Computed values

[PBE] GeSi3 (P-4m2): volume per atom = 21.3 Å3/atom
[SevenNet-l3i5 (machine-learned potential)] titanium orthosilicate (TiSiO4) (No. 65), under uniaxial strain of +4.5% in the [001] direction: volume per atom = 9.5 Å3/atom
[MACE-MPA-0 (machine-learned potential)] BaSnZr2O6 (No. 121): volume per atom = 14.8 Å3/atom
[CHGNet 0.3.0 (machine-learned potential)] HZO (HfZrO4) (No. 7), P = 4 GPa: volume per atom = 11.7 Å3/atom
[PET-OMat-S (machine-learned potential)] FeIr3PtNi3 (No. 115): volume per atom = 13.0 Å3/atom
[r2SCAN] fluorite-type iridium dioxide: volume per atom = 10.0 Å3/atom [expt.: IrO2 (P42/mnm): volume 10.68 Å³/atom (diffraction)]
[MACE-MPA-0 (machine-learned potential)] chalcopyrite magnesium silicon phosphide (No. 122), under uniaxial strain of +0.8% in the [001] direction: volume per atom = 21.2 Å3/atom [expt.: unstrained MgSiP2 (I-42d): volume 20.65 Å³/atom (diffraction)]
[r2SCAN] TaWMo2P4 (No. 38): volume per atom = 14.8 Å3/atom
[r2SCAN+D4] zinc-blende BeSe (F-43m): volume per atom = 17.1 Å3/atom
[PBE+D3(BJ)] In3GaTe2S2 (No. 156): volume per atom = 29.4 Å3/atom
[rev-vdW-DF2] TaMoSe2Te2 (P-6m2), -2.4% uniaxial strain along [1-100]: volume per atom = 23.3 Å3/atom
[PET-OMat-S (machine-learned potential)] rutile-type manganese difluoride: volume per atom = 13.8 Å3/atom [expt.: volume 13.11 Å³/atom (diffraction)]
[SCAN] wurtzite AlN (P63mc): volume per atom = 10.4 Å3/atom [expt.: volume 10.43 Å³/atom (diffraction)]
[PET-MAD-S 1.6 (machine-learned potential)] YLuAl4C4 (No. 83): volume per atom = 15.1 Å3/atom
[rev-vdW-DF2] 1T-titanium diselenide, (0001) biaxial strain, ε = -1%: volume per atom = 21.1 Å3/atom [expt.: unstrained TiSe2 (P-3m1): volume 21.80 Å³/atom (diffraction)]
[SevenNet-l3i5 (machine-learned potential)] MoPtSe4 (No. 65): volume per atom = 22.8 Å3/atom
[PBEsol] Sn2SeTe (No. 8), under uniaxial strain of -0.75% in the [001] direction: volume per atom = 28.5 Å3/atom
[PBE+D3(BJ)] Bi3SbS6 (R3m): volume per atom = 25.0 Å3/atom
[MACE-MPA-0 (machine-learned potential)] LaScS3 (No. 160), P = 4.5 GPa: volume per atom = 22.9 Å3/atom
[MACE-MPA-0 (machine-learned potential)] Sc5BN6 (R32): volume per atom = 12.6 Å3/atom
[PBEsol] PbCdSe2 (P3m1): volume per atom = 33.5 Å3/atom
[PBE] Ge3Si5 (No. 15): volume per atom = 21.7 Å3/atom
[PET-OMat-S (machine-learned potential)] CeSn3 (Pm-3m): volume per atom = 26.3 Å3/atom [expt.: volume 26.14 Å³/atom (diffraction)]
[PET-OMat-S (machine-learned potential)] SnGe3 (No. 156): volume per atom = 27.1 Å3/atom
[LDA] SnGe5Si2 (No. 160), (0001) biaxial strain, ε = +1.5%: volume per atom = 23.0 Å3/atom
[PET-OMat-S (machine-learned potential)] Pd2Co3 (No. 166), (001) biaxial strain, ε = -0.8%: volume per atom = 12.7 Å3/atom
[PBE] YAH (yttrium orthoaluminate): volume per atom = 12.0 Å3/atom [expt.: volume 12.34 Å³/atom (diffraction)]
[PET-OMAD-S (machine-learned potential)] HfTi3Ge2Si6 (No. 3), P = 6 GPa: volume per atom = 14.1 Å3/atom
[PET-OMat-S (machine-learned potential)] CuAu-I ordered InGaAs2, under uniaxial strain of +2% in the [110] direction: volume per atom = 26.9 Å3/atom
[PBE] ErFeGe (No. 26): volume per atom = 18.1 Å3/atom
[PBE+D3(BJ)] CaZrO2I2 (P4mm), at 2 GPa: volume per atom = 20.9 Å3/atom
[vdW-DF-C09] AlBAs2 (P-6m2): volume per atom = 22.9 Å3/atom